Computed values

crystal & symmetry & system & theory & volume [Å³ per atom] & measured \\
\hline
AlO$_3$Sc & Cm, no. 8 & - & DFT-PBEsol & 11 & AlO3Sc (Pnma): volume 9.30 Å³/atom (283 K, diffraction) \\
STe$_2$Zr$_3$ & R32, no. 155 & (0001) in-plane biaxial strain of -0.8% & PET-OMat-S (machine-learned potential) & 22 & - \\